formula	symmetry	system	theory	result	experiment
AlAs$_3$Te$_6$	Cm	gap: HSE06, wavelength: 2000, thickness: 500	r²SCAN with independent particles and HSE06's gap	polarization anisotropy of the absorption onset 0.10 eV; absorption coefficient at 2000 nm 0.00 per μm; theoretical maximum solar cell efficiency for a film 500 nm thick 17.7 %; high-frequency dielectric constant ε$_∞$ in the independent-particle approximation 21.94	-
La$_3$AlCrS$_7$	P6$_3$	-	r²SCAN with independent particles and HSE06's gap	polarization anisotropy of the absorption onset 0.02 eV; high-frequency dielectric constant ε$_∞$ in the independent-particle approximation 6.69; theoretical maximum solar cell efficiency for a film 30 nm thick 9.8 %; absorption coefficient at 589 nm 0.00 per μm	-
Ca2AgO3	C2/c	-	r²SCAN with independent particles and HSE06's gap	polarization anisotropy of the absorption onset 0.29 eV; high-frequency dielectric constant ε$_∞$ in the independent-particle approximation 6.21; theoretical maximum solar cell efficiency for a film 30 nm thick 13.6 %; absorption coefficient at 589 nm 16.26 per μm	-
GaAsHI	P3m1	-	r²SCAN with independent particles and HSE06's gap	polarization anisotropy of the absorption onset 1.97 eV; high-frequency dielectric constant ε$_∞$ in the independent-particle approximation 6.34; theoretical maximum solar cell efficiency for a film 500 nm thick 28.4 %; absorption coefficient at 589 nm 2.09 per μm	-
W15Te6Se10S14	P-6	-	r²SCAN with independent particles and HSE06's gap	polarization anisotropy of the absorption onset 1.22 eV; high-frequency dielectric constant ε$_∞$ in the independent-particle approximation 12.70; theoretical maximum solar cell efficiency for a film 500 nm thick 25.3 %; absorption coefficient at 589 nm 3.31 per μm	-
ZnGa$_4$Se$_5$	P$\bar{3}$m1	-	r²SCAN with independent particles and HSE06's gap	polarization anisotropy of the absorption onset 1.40 eV; high-frequency dielectric constant ε$_∞$ in the independent-particle approximation 7.22; theoretical maximum solar cell efficiency for a film 500 nm thick 22.7 %; absorption coefficient at 589 nm 1.35 per μm	-
Na$_2$BaNb$_4$O$_8$	P6$_3$/mmc	-	r²SCAN+rVV10 with independent particles and HSE06's gap	polarization anisotropy of the absorption onset 0.15 eV; high-frequency dielectric constant ε$_∞$ in the independent-particle approximation 7.58; theoretical maximum solar cell efficiency for a film 500 nm thick 16.2 %; absorption coefficient at 589 nm 0.98 per μm	-
platinum(IV) sulfide	R$\bar{3}$m	gap: HSE06, wavelength: 589, thickness: 500	r²SCAN with independent particles and HSE06's gap	polarization anisotropy of the absorption onset 0.25 eV; absorption coefficient at 589 nm 4.61 per μm; theoretical maximum solar cell efficiency for a film 500 nm thick 16.9 %; high-frequency dielectric constant ε$_∞$ in the independent-particle approximation 11.72	-
SiP$_6$SeCl$_2$	P2$_1$/c	gap: HSE06, wavelength: 589, thickness: 500	r²SCAN with independent particles and HSE06's gap	polarization anisotropy of the absorption onset 1.77 eV; absorption coefficient at 589 nm 4.35 per μm; theoretical maximum solar cell efficiency for a film 500 nm thick 27.2 %; high-frequency dielectric constant ε$_∞$ in the independent-particle approximation 7.25	-
Lu$_2$ZnS$_4$	P3m1	gap: HSE06, wavelength: 589, thickness: 500	r²SCAN+rVV10 with independent particles and HSE06's gap	polarization anisotropy of the absorption onset 0.17 eV; absorption coefficient at 589 nm 0.38 per μm; theoretical maximum solar cell efficiency for a film 500 nm thick 7.5 %; high-frequency dielectric constant ε$_∞$ in the independent-particle approximation 5.78	-
Mn3NbO8	P1	gap: HSE06, wavelength: 163, thickness: 500	r²SCAN with independent particles and HSE06's gap	polarization anisotropy of the absorption onset 0.04 eV; absorption coefficient at 163 nm 143.23 per μm; theoretical maximum solar cell efficiency for a film 500 nm thick 8.1 %; high-frequency dielectric constant ε$_∞$ in the independent-particle approximation 6.64	-
DyHS	P6$_3$/mmc	-	r²SCAN+rVV10 with independent particles and HSE06's gap	polarization anisotropy of the absorption onset 1.00 eV; high-frequency dielectric constant ε$_∞$ in the independent-particle approximation 6.88; theoretical maximum solar cell efficiency for a film 500 nm thick 5.3 %; absorption coefficient at 589 nm 0.00 per μm	-
NbVO$_4$	I4$_1$md	-	r²SCAN+U with independent particles and r²SCAN+U's gap	polarization anisotropy of the absorption onset 0.18 eV; high-frequency dielectric constant ε$_∞$ in the independent-particle approximation 7.04; absorption coefficient at 589 nm 5.70 per μm; theoretical maximum solar cell efficiency for a film 50 nm thick 14.4 %	-
Dy$_9$H$_{11}$S$_8$	R$\bar{3}$m	-	r²SCAN+rVV10 with independent particles and HSE06's gap	polarization anisotropy of the absorption onset 0.76 eV; high-frequency dielectric constant ε$_∞$ in the independent-particle approximation 6.66; theoretical maximum solar cell efficiency for a film 500 nm thick 6.5 %; absorption coefficient at 589 nm 0.00 per μm	-
Zn$_9$Ga$_4$Te$_{11}$	Pmm2	-	r²SCAN+rVV10 with independent particles and HSE06's gap	polarization anisotropy of the absorption onset 0.80 eV; high-frequency dielectric constant ε$_∞$ in the independent-particle approximation 8.90; theoretical maximum solar cell efficiency for a film 500 nm thick 21.3 %; absorption coefficient at 589 nm 4.14 per μm	-
Cd$_2$AsI	P3m1	-	r²SCAN+rVV10 with independent particles and HSE06's gap	polarization anisotropy of the absorption onset 1.60 eV; high-frequency dielectric constant ε$_∞$ in the independent-particle approximation 7.98; theoretical maximum solar cell efficiency for a film 500 nm thick 14.8 %; absorption coefficient at 589 nm 9.50 per μm	-
NbMoO$_4$	P$\bar{4}$2$_1$m	gap: HSE06, wavelength: 633, thickness: 200	r²SCAN+U with independent particles and HSE06's gap	polarization anisotropy of the absorption onset 0.01 eV; absorption coefficient at 633 nm 9.32 per μm; theoretical maximum solar cell efficiency for a film 200 nm thick 27.0 %; high-frequency dielectric constant ε$_∞$ in the independent-particle approximation 6.61	-
gallium(II) selenide	P$\bar{6}$m2	-	r²SCAN with independent particles and HSE06's gap	polarization anisotropy of the absorption onset 1.43 eV; high-frequency dielectric constant ε$_∞$ in the independent-particle approximation 7.39; theoretical maximum solar cell efficiency for a film 500 nm thick 18.4 %; absorption coefficient at 589 nm 1.14 per μm	electronic permittivity = 7.45 (in the basal plane, infrared channel spectra)
CaDy$_{16}$HfSe$_8$S$_{19}$	Cm	gap: G0W0, wavelength: 589, thickness: 500	r²SCAN with independent particles and G0W0's gap	polarization anisotropy of the absorption onset 1.13 eV; absorption coefficient at 589 nm 0.10 per μm; theoretical maximum solar cell efficiency for a film 500 nm thick 8.1 %; high-frequency dielectric constant ε$_∞$ in the independent-particle approximation 5.37	-
Rb$_3$NaCuSiAs$_3$	P$\bar{6}$	-	r²SCAN with independent particles and HSE06's gap	polarization anisotropy of the absorption onset 0.84 eV; high-frequency dielectric constant ε$_∞$ in the independent-particle approximation 7.53; theoretical maximum solar cell efficiency for a film 500 nm thick 23.5 %; absorption coefficient at 589 nm 17.28 per μm	-
W$_2$S$_7$	P3m1	-	r²SCAN with independent particles and HSE06's gap	polarization anisotropy of the absorption onset 0.36 eV; high-frequency dielectric constant ε$_∞$ in the independent-particle approximation 9.21; theoretical maximum solar cell efficiency for a film 500 nm thick 9.1 %; absorption coefficient at 589 nm 0.06 per μm	-
chalcopyrite ZnGeSb$_2$	-	gap: own, wavelength: 589, thickness: 500	r²SCAN with independent particles and r²SCANh's gap	polarization anisotropy of the absorption onset 0.10 eV; absorption coefficient at 589 nm 47.43 per μm; theoretical maximum solar cell efficiency for a film 500 nm thick 17.5 %; high-frequency dielectric constant ε$_∞$ in the independent-particle approximation 15.69	-
SmCuO$_3$	Pnma	-	r²SCAN+U with independent particles and r²SCAN+U's gap	polarization anisotropy of the absorption onset 0.13 eV; high-frequency dielectric constant ε$_∞$ in the independent-particle approximation 9.71; absorption coefficient at 589 nm 26.50 per μm	-
Mo$_5$Si$_3$Te$_3$Se$_7$S$_6$	Pm	gap: HSE06, wavelength: 589, thickness: 500	r²SCAN+rVV10 with independent particles and HSE06's gap	polarization anisotropy of the absorption onset 0.94 eV; absorption coefficient at 589 nm 9.11 per μm; theoretical maximum solar cell efficiency for a film 500 nm thick 27.3 %; high-frequency dielectric constant ε$_∞$ in the independent-particle approximation 8.78	-
copper(II) oxide	I4$_1$/acd	-	r²SCAN+U with independent particles and r²SCAN+U's gap	polarization anisotropy of the absorption onset 0.03 eV; high-frequency dielectric constant ε$_∞$ in the independent-particle approximation 8.19; absorption coefficient at 589 nm 17.45 per μm; theoretical maximum solar cell efficiency for a film 30 nm thick 16.5 %	CuO (C2/c): electronic permittivity = 6.45 (polycrystal, ellipsometry)
CsHgScSe$_3$	Cmcm	gap: HSE06, wavelength: 589, thickness: 500	r²SCAN with independent particles and HSE06's gap	polarization anisotropy of the absorption onset 0.41 eV; absorption coefficient at 589 nm 0.00 per μm; theoretical maximum solar cell efficiency for a film 500 nm thick 13.5 %; high-frequency dielectric constant ε$_∞$ in the independent-particle approximation 6.43	-
AlCr$_6$Rh$_3$O$_{24}$	R3	-	r²SCAN+U with independent particles and r²SCAN+U's gap	polarization anisotropy of the absorption onset 0.00 eV; high-frequency dielectric constant ε$_∞$ in the independent-particle approximation 8.09; absorption coefficient at 589 nm 33.47 per μm; theoretical maximum solar cell efficiency for a film 30 nm thick 18.7 %	-
CuScO$_3$	Pnma	-	r²SCAN+U with independent particles and r²SCAN+U's gap	polarization anisotropy of the absorption onset 0.00 eV; high-frequency dielectric constant ε$_∞$ in the independent-particle approximation 10.40; absorption coefficient at 589 nm 43.44 per μm; theoretical maximum solar cell efficiency for a film 50 nm thick 29.5 %	-
Ga$_3$Ge$_2$As$_3$H$_4$Cl$_4$	P3m1	-	r²SCAN with independent particles and HSE06's gap	polarization anisotropy of the absorption onset 2.82 eV; high-frequency dielectric constant ε$_∞$ in the independent-particle approximation 5.64; theoretical maximum solar cell efficiency for a film 500 nm thick 29.3 %; absorption coefficient at 589 nm 3.42 per μm	-
Sr$_2$La$_2$TaNbV$_2$O$_{12}$	Pc	gap: own, wavelength: 589, thickness: 30	r²SCAN+U with independent particles and r²SCAN+U's gap	polarization anisotropy of the absorption onset 0.05 eV; absorption coefficient at 589 nm 12.77 per μm; theoretical maximum solar cell efficiency for a film 30 nm thick 13.5 %; high-frequency dielectric constant ε$_∞$ in the independent-particle approximation 6.66	-
iron tetrafluoride	Fdd2	gap: HSE06, wavelength: 193, thickness: 500	r²SCAN+U with independent particles and HSE06's gap	polarization anisotropy of the absorption onset 0.32 eV; absorption coefficient at 193 nm 129.84 per μm; theoretical maximum solar cell efficiency for a film 500 nm thick 1.2 %; high-frequency dielectric constant ε$_∞$ in the independent-particle approximation 3.26; Abbe value 15.6	-
LaSb$_3$Te$_7$Se$_2$	C222$_1$	gap: HSE06, wavelength: 589, thickness: 50	r²SCAN with independent particles and HSE06's gap	polarization anisotropy of the absorption onset 0.03 eV; absorption coefficient at 589 nm 49.38 per μm; theoretical maximum solar cell efficiency for a film 50 nm thick 27.4 %; high-frequency dielectric constant ε$_∞$ in the independent-particle approximation 18.66	-